monoclinic Al3Ga2InN6 (Cm), biaxially strained by -2.4% in the (010) plane by PET-OMat-S (machine-learned potential) → strain energy Es 15.34 meV per atom, direction-averaged in-plane stress σip (positive for tension) -8.569 GPa
trigonal GeSc4Te7 (P-3m1) by vdW-DF-cx → V/N 29 Å3/atom
monoclinic SnZrO4 (C2), under biaxial strain of +1.5% in the (001) plane, other dimensions fixed by GGA-PBEsol (remark: doubtful) → hole effective mass mh* harmonically averaged over directions 3.304 m_0
LiLa2RuO6 (P21/c), -2.25% biaxial strain in the (010) plane by TPSS → net magnetization 0.3 μ_B/atom
monoclinic SiGe (Pm), biaxially strained by +1% in the (001) plane by GGA-PBE → largest Si–ligand distance in the first coordination shell 2.472 Å, out-of-plane strain normal to (001) -0.315 %
monoclinic Hf3GeO8 (P2/m) by r²SCAN → V/N 12 Å3/atom
NiAuSn8 (C222) by r²SCAN → V/N 24 Å3/atom
tetragonal BiHgCaF (P4/nmm) by GGA-PBEsol → lowest zone-centre optic mode frequency (negative when imaginary) 19.21 1/cm
O3-CoNaO2 (R-3m), uniaxial [1-100] strain of +2.4% by HSE → calculated band-gap energy 3.9 eV
monoclinic TaTe2 (C2/m) by PBE+D3(BJ) → unit-cell edge length a 14.50 Å, b 3.605 Å, cell length c 9.248 Å, calculated density 9.572 g/cm^3, mean nearest-neighbour distance 2.739 Å, angle between the a and c axes of the conventional cell 110.1 degrees; vs measured: a = 14.76, b = 3.63, c = 9.32 Å (X-ray diffraction at room temperature, on the paper's own axes), density 9.4 g/cm³
rhombohedral ScInO3 (R32) by GGA-PBEsol → second-order elastic constant C33 223.4 GPa, second-order elastic constant C44 67.20 GPa, νH 0.326, polycrystalline P-wave velocity 6.819 km s⁻¹, transverse sound velocity vt of the polycrystalline aggregate 3.468 km s⁻¹, θD^el 501.2 K
cubic AlBe (Pm-3m) by MACE-MPA-0 (machine-learned potential) → energy per atom referenced to the P-6m2 structure 11.27 meV per atom